Calculated properties

compound & space group & case & observed & theory & remark & result \\
\hline
triclinic VCdAgSO3 & P1 & - & - & r²SCANh & - & volume 18.1 Å³ per atom \\
tetragonal AlNi7 & I4/mmm & biaxially strained by +0.75% in the (100) plane & - & DFT-PBEsol & - & density of states within about 0.2 eV of the Fermi level 1.283 states/eV per atom; spin polarisation near the Fermi level -68.00 %; largest spin moment on one atom 0.479 μB; energy relative to the unstrained cell 0.944 meV/atom; mean in-plane stress, positive in tension 1.826 GPa \\
MgZn4S3Se2 & R3m & - & - & PBEsol+D3(BJ) & - & calculated band gap 1.73 eV \\
InPOTeSe2 & P1 & - & - & DFT (LDA) & - & mean electronic relative permittivity 7.176; long-wavelength refractive index (mean over directions) 2.679 \\
rhombohedral ZnPd2Sr & R-3m & - & - & MACE-MPA-0 (machine-learned potential) & - & volume 22.3 Å³ per atom \\
RbMgBi & P4/nmm & -1.5% biaxial strain in the (110) plane & - & DFT-r2SCAN & - & volume 35.2 Å³ per atom \\
hexagonal Cu5W & P-62m & - & - & DFT-PBEsol & - & resistivity times mean free path, ρλ (along c) 16.03 10⁻¹⁶ Ω m²; Poisson's ratio (Hill average) 0.343; longitudinal speed of sound in a polycrystal 5.005 km/s; transverse speed of sound in a polycrystal 2.446 km/s; elastic Debye temperature 356.2 K \\
monoclinic InZnTlI2Br4 & C2 & - & - & r²SCAN+D3(BJ)-ATM & - & volume 34.6 Å³ per atom \\
Al3GaInN5 & Imm2 & - & - & DFT-r2SCAN & - & volume 9.4 Å³ per atom \\
PrSeF & P4/nmm & - & - & DFT-PBEsol & without LO-TO splitting & top optical phonon 277 cm⁻¹ \\
tetragonal Ga2CuPd4Sc & P4/mmm & - & - & OFR2 & - & volume 14.6 Å³ per atom \\
MgZn4SeTe4 & R3m & at 4 GPa & - & WC & - & calculated band gap 0.97 eV \\
monoclinic SrOCl & C2/m & - & - & MN15-L & - & calculated band gap 3.42 eV \\
tetradymite-type Sb2SeTe2 & - & [1-100], [0001] shear strain component = +2.25% & unstrained Sb2SeTe2 (rhombohedral tetradymite-type, R-3m): highest zone-centre phonon = 168 cm⁻¹ (300 K, polarised micro-Raman) & DFT (LDA) & without LO-TO splitting & top optical phonon 181 cm⁻¹ \\
monoclinic AlB3P4 & Cm & biaxially strained by -0.8% in the (010) plane & - & M06-SX & - & calculated band gap 1.22 eV \\
orthorhombic SiS2 & Ibam & -0.5% uniaxial strain along [100] & unstrained SiS2 (Ibam): volume = 24.65 Å³/atom (diffraction) & HSE06+D3 & - & volume 26.1 Å³ per atom \\
Ti2N & P-3m1 & on the lattice of Hf2N & - & DFT-HSE06 & without LO-TO splitting & top optical phonon 433 cm⁻¹ \\
HfTaGa & P4/nmm & - & - & SCAN & doubtful & density of states within about 0.4 eV of the Fermi level 0.674 states/eV per atom \\
tetragonal AlMgBa & I4/mmm & -2% strain applied along the [110] axis & - & HSEsol & - & volume 30.8 Å³ per atom \\
In2GaP2Sb & P3m1 & - & - & PET-OMat-S (machine-learned potential) & - & elastic constant C44 24.11 GPa; Poisson's ratio (Hill average) 0.292; Vickers hardness (empirical estimate) 3.602 GPa; longitudinal speed of sound in a polycrystal 4.103 km/s; transverse speed of sound in a polycrystal 2.223 km/s; elastic Debye temperature 244.1 K \\
beta-tungsten & - & biaxially strained by +1.5% in the (001) plane & - & AM05 & - & density of states within about 0.2 eV of the Fermi level 0.312 states/eV per atom; energy relative to the unstrained cell 15.36 meV/atom; mean in-plane stress, positive in tension 10.28 GPa \\
orthorhombic Nb2Hf2CN3 & Pmmm & - & - & DFT-PBEsol & - & bulk modulus 299 GPa \\
orthorhombic Co5Ta3 & Cmmm & - & - & DFT-PBEsol & - & volume 12.7 Å³ per atom \\
tetragonal Al2GaAs3 & I-4m2 & biaxially strained by +2.4% in the (110) plane & - & DFT-PBEsol & without LO-TO splitting & top optical phonon 377 cm⁻¹ \\